First-principles data

formula  symmetry  case  functional  remark  result  measured
CuAl2-type Zr2Ni  -  (101) facet, 6.0 Å thick film  r2SCAN meta-GGA  -  specific surface energy 1.85 J m⁻²  -
Cu1 Pt1  P4/mmm  -  DFT-LDA  doubtful: the cell and its end members may not have kept one structure  mixing enthalpy (reference states: Pt and Cu, both in space group Fm-3m) -110.1 meV per atom  -
MgIn2TiN4  P-6m2  (11-20) surface, 7.0 Å film  GGA-PBE  doubtful: it includes the strain energy of another functional's geometry  specific surface energy 1.20 J m⁻²  -
Al4 In4 N12 Sc1 Y3  P3m1  carbon-on-nitrogen substitution (site 4 of 6), 1 of 12 replaced  LAK  doubtful  total magnetic moment per cell 1 μ_B  -
3R-WS2  R3m  sheet, 5 layers  DFT-LDA  doubtful  E_vac − E_VBM 4.87 eV  WS2 (R3m): ionisation energy 5.74 eV (film, 1 layer)
Ba1 O9 Sr2 Zr3  P-3m1  -  GGA-PBE  -  effective mass of electrons 0.51 mₑ  -
Cl6 K2 Pd1  Fm-3m  (111) facet, 5.7 Å thick film  PET-OMat-S+D3(BJ) (machine-learned potential)  -  specific surface energy 0.17 J m⁻²  -
Ga1 Mg1 O4 Sc1  R3m  (11-20) facet, 8.2 Å thick film  HSE06 hybrid DFT  doubtful: the cells may differ in a second way, such as a distortion that only some of them made, so their differences needn't come from the stated change  E_vac − E_VBM 6.69 eV  -
I1 Li1  -  film, in (110) orientation,, about 10 Å thick, with copper in place of the outermost lithium  GGA-PBEsol  -  nearest-neighbor distance averaged over all atoms 2.711 Å; thickness excluding van der Waals radii 8.367 Å; distance from a substituent to the closest unsubstituted atom of the slab 2.513 Å  -
CaC2-II  -  -  GGA-PBEsol  -  calculated widest DOS gap near the Fermi level EF 1.733 eV; calculated E_LUMO − E_HOMO 1.733 eV  -
rhombohedral perovskite BiAlO3  -  -  DFT-LDA  -  calculated widest DOS gap near the Fermi level EF 2.772 eV; calculated E_LUMO − E_HOMO 2.772 eV  -
Hf1 O8 Si1 Ti1 Zr1  Pmm2  -  MACE-MPA-0 (machine-learned potential)  doubtful: the cell and its end members may not have kept one structure  Hf2ZrTiO8–Si2ZrTiO8 mixing energy (Pmm2 endmembers as reference) 49.40 meV per atom  -
In1 O6 Sc3  R3  -  MACE-MPA-0 (machine-learned potential)  -  heat of formation -3.18 eV per atom  -
Ga1 In2 N4 Y1  Cm  (010) facet, 8.9 Å thick film  RPBE  -  E_vac − E_VBM 4.21 eV  -
Hf1 N2 Zr1  R-3m  neutral nitrogen vacancy, 28-atom supercell, referenced to the pure elements  PET-OMAD-S (machine-learned potential)  -  E_f 3.33 eV  -
Al5PAs4  I-4m2  -  PET-MAD-S 1.6 (machine-learned potential)  -  elastic stiffness constant C44 53.83 GPa; polycrystalline Poisson's ratio ν (Hill average) 0.253; HV (empirical estimate) 6.226 GPa; vL (polycrystal) 6.017 km s⁻¹; transverse elastic wave velocity in the polycrystal 3.459 km s⁻¹; Debye temperature from elastic wave velocities 405.5 K  -
TiNbC2  R-3m  (10-10) surface, 4.5 Å film  GGA-PBEsol  -  DOS near EF (about ±0.2 eV) 0.720 states/eV per atom  -
Ni3 Sn1  P63/mmc  (0001) facet, 4.2 Å thick film  GGA-PBEsol  -  specific surface energy 1.63 J m⁻²  -
Br1 N3 Sn1 Ti2  P4/mmm  (110) facet, 6.5 Å thick film  PET-OMat-S (machine-learned potential)  -  specific surface energy 0.05 J m⁻²  -
Al1 Ga1 In1 P3  Cm  neutral aluminum vacancy, 36-atom supercell  RPBE  doubtful: the moment doesn't fit the electron count, so bands are partly filled on this k-mesh  calculated widest DOS gap near the Fermi level EF 1.331 eV; calculated E_LUMO − E_HOMO 0.000 eV  -
Cu3 In1 O2  R-3m  (0001) facet, 9.7 Å thick film  GGA-PBEsol  -  vacuum work function 4.57 eV  -
Ni1 Si1 Ta1  F-43m  neutral silicon vacancy, 24-atom supercell, referenced to the pure elements  MACE-MPA-0 (machine-learned potential)  -  E_f 3.43 eV  -
Ge1 N4 Si2  Pm  antimony-on-germanium substitution (site 1 of 2), 1 of 4 replaced  r2SCAN meta-GGA  -  total magnetic moment per cell 0.999 μ_B; maximum site-projected spin moment 0.213 μ_B  -
Sc4Au4Sn3Ge  P-43m  -  r2SCAN meta-GGA  doubtful: the gap is so narrow that the bands may be inverted  effective mass of electrons 0.55 mₑ  -
Al2 In1 O6 Sc1  P21/c  (010) facet, 5.1 Å thick film  HSE06 hybrid DFT  -  calculated electronic band gap 3.71 eV  -
L10 NiFe  P4/mmm  (101) facet, 4.1 Å thick film  MACE-MPA-0 (machine-learned potential)  -  specific surface energy 1.87 J m⁻²  -
Fe1 O6 Sb2 Sc1  R3m  -  SevenNet-0 (machine-learned potential)  not the ground state  G_Hill 24.16 GPa; E_Hill 64.86 GPa; highest Γ-point phonon frequency of the simulation cell 673.7 cm^-1; polycrystalline Poisson's ratio ν (Hill average) 0.342; vL (polycrystal) 4.476 km s⁻¹; transverse elastic wave velocity in the polycrystal 2.191 km s⁻¹  -
Cd4 Mg1 Se2 Te3  I-4m2  (100) facet, 9.0 Å thick film  r2SCAN meta-GGA  -  E_vac − E_CBM 3.74 eV  -
Cd1 Pb3 S2 Se2  I4/mmm  -  r2SCAN meta-GGA  -  orientationally averaged effective hole mass (harmonic average) 0.134 mₑ  -
CuPt-ordered Ga2PAs  -  (11-20) facet, 6.0 Å thick film  PBE+D3(BJ)+SOC  -  E_vac − E_CBM 4.79 eV  -
Ni1 Pt1 Si1  I-4m2  (100) facet, 3.9 Å thick film  GGA-PBEsol  -  DOS near EF (about ±0.2 eV) 0.524 states/eV per atom  -
Li2 Mo1 O6 Zr1  R3  -  GGA-PBEsol  -  volume per atom 10.7 Å³ per atom  -